Simulation summary

MgFeF4 (space group C2/c), (001) surface, 5.3 Å film by GGA-PBEsol → valence band maximum below the vacuum level 4.22 eV
Ni2WTi3(110) slab (space group P4/mmm), film 6.6 angstroms in thickness by HSE06 → vacuum work function 4.31 eV
Os4Si3Ge (space group R3) by HSEsol → median optical transition energy 4.147 eV
cerium disulfide (space group P4/nmm) by SevenNet-0 (machine-learned potential) → volume per atom 21.0 Å^3/atom [measured: CeS2 (Pnma): volume 22.42 Å³/atom (diffraction)]
ordered Ge0.25Si0.75 (space group Pmmn), neutral Si monovacancy (next to 2 Ge and 2 Si), 32-atom simulation cell, Si-rich chemical potentials by mBEEF (remark: doubtful: it includes the strain energy of another functional's geometry) → formation energy 4.10 eV
3R-Lu2CCl2 by TM → conduction-band effective mass 0.46 m0
CdZnMgS2Se (space group Cc) by mTASK → hole effective mass (harmonic mean over directions) 0.653 m0, median optical transition energy 8.428 eV
AgVZr (space group P4/nmm) by PET-OMat-S (machine-learned potential) → formation energy from the elements -0.01 eV/atom
Ga3Se2S (space group P3m1), P at the S position (site 2 of 2), 1 out of 6 by rVV10 → theoretical largest gap near EF 0.449 eV, theoretical E_gap (HOMO-LUMO) 0.000 eV
aluminum carbide (space group C2/m) by HSE06 → median optical transition energy 6.883 eV
NpSbTe (space group P4/nmm), neutral Np monovacancy, supercell size: 24 atoms by HISS → highest spin moment of any atom 3.780 μ_B
cadmium gallate (space group P-42m), Zn at the Ga position, 1 out of 8 by GGA-PBEsol → total magnetization of the cell 1 μ_B, highest spin moment of any atom 0.129 μ_B
tungsten trioxide (space group P-421m) by r²SCAN → theoretical largest gap near EF 1.633 eV, theoretical E_gap (HOMO-LUMO) 1.633 eV [measured: WO3 (monoclinic, P21/c): band gap 2.8 eV]
PtFeSc2 (space group P4/mmm) by r²SCAN → average DOS within approximately ±0.2 eV of the Fermi level 0.206 states/eV per atom
AlNiHf (space group P-62m), Au at the Ni position (6-fold site), 1 out of 9 by r²SCAN → average DOS within approximately ±0.4 eV of the Fermi level 0.408 states/eV per atom
SnInAu2Ba, film with its surfaces parallel to the (100) planes, slab thickness of about 9 Å by r²SCAN → vacuum work function 3.84 eV
Sn8Si7C (space group Cm), In at the Sn position (site 2 of 8), 1 out of 24 by SCAN+rVV10 (remark: doubtful: it includes the strain energy of another functional's geometry) → energy of substitution 0.21 eV
Rb2KTeH (space group P4/mmm), neutral Te vacancy, 40-atom cell, from the pure elements by GGA-PBEsol → formation energy 3.93 eV
SnLaZn (space group I4/mmm) by r2SCAN+SOC (remark: doubtful) → average DOS within approximately ±0.4 eV of the Fermi level 0.513 states/eV per atom
Sc3Ru2Ni (space group P4/mmm) by WC → average DOS within approximately ±0.4 eV of the Fermi level 0.576 states/eV per atom
lanthanum antimonide(110) slab (space group P4/mmm), film 14.6 angstroms in thickness by r²SCAN → average nearest-neighbour interatomic distance 3.390 Å, slab thickness between the outermost nuclei 12.07 Å, shortest nearest-neighbor distance 3.315 Å
Pt2Sn2TiSe10 (space group C2/m) by r2SCAN+D3(BJ)-ATM (remark: doubtful: it includes the strain energy of another functional's geometry) → formation energy from the elements -0.60 eV/atom
Ga4PdIr2Ba(11-20) slab (space group R-3m), film 8.5 angstroms in thickness by HSE06 (remark: doubtful) → average DOS within approximately ±0.2 eV of the Fermi level 0.388 states/eV per atom
Al3B2As5 (space group I-4m2), neutral B monovacancy, supercell size: 50 atoms by r²SCAN → average outward displacement of the defect's nearest neighbors 0.057 Å, maximum host-atom displacement 0.168 Å